Computed values

- Al1 In2 N4 Y1 in Pm, #6: PBE (remark: doubtful: it includes the strain energy of another functional's geometry) energy of formation -0.58 eV/atom
- Al7 Co1 Ni4 in P2/m, #10, P = 4 GPa: PBEsol volume 14.0 Å³/atom
- Ag1 In2 K1 Se4 in I-4, #82, P = 2 GPa: PBE volume 28.4 Å³/atom
- lautite (CuAsS), under biaxial strain of -1% in the (001) plane: r2SCAN volume 19.1 Å³/atom; vs observed: unstrained CuAsS (Pnma): volume = 19.37 Å³/atom (diffraction)
- Ag2 Al3 in P-3m1, #164, -4.5% [0001] uniaxial strain, lateral dimensions fixed: r2SCAN mean distance to the nearest neighbour 2.511 Å, shortest distance from Al to its first shell of neighbours 2.475 Å, longest distance from Al to its first shell of neighbours 3.092 Å
- GeSiO4 in C2, at 4 GPa: optB88-vdW calculated band gap 4.18 eV
- Hf1 O6 Ti2 in C222, #21: PBE lowest optical phonon at the zone centre (negative if imaginary) 14.83 cm⁻¹, mean electronic relative permittivity 3.237
- Br5 Cr2 I1, atomically thin sheet, +1% in-plane biaxial strain: PBEsol net moment 0.75 μB/atom
- cubic BZO in Pm-3m, #221: GW (G0W0@PBE) calculated band gap 4.59 eV; vs observed: band gap = 4.93 eV (powder, diffuse reflectance)
- lithium niobite in P-6m2, #187: PBEsol (remark: doubtful) density of states within about 0.4 eV of the Fermi level 0.459 states/eV per atom
- NaCl-type gadolinium mononitride, P = 8 GPa: PBE density of states within about 0.2 eV of the Fermi level 0.054 states/eV per atom, spin polarisation near the Fermi level 72.85 %, largest spin moment on one atom 7.123 μB; vs observed: GdN (Fm-3m): ordered moment = 7 μB (film, 79.4 nm, for Gd, SQUID saturation magnetisation)
- Cd4 S2 Se1 Te1 in R3m, #160: PET-OMAD-S (machine-learned potential) energy of formation -0.52 eV/atom
- Ge1 Ni4 Si3 in R3, #146, under biaxial strain of -1% in the (11-20) plane: PBEsol density of states within about 0.2 eV of the Fermi level 0.334 states/eV per atom, energy relative to the unstrained cell 1.915 meV/atom, mean in-plane stress, positive in tension -2.625 GPa
- elemental silver: LDA (remark: doubtful) density of states within about 0.2 eV of the Fermi level 0.264 states/eV per atom
- As1 Cr1 Hf9 Mo3 in P6₃/mmc, #194: PBE energy of formation -0.25 eV/atom
- Ge2 S1 Se1 in P4/mmm, #123: revTPSS energy of formation -0.23 eV/atom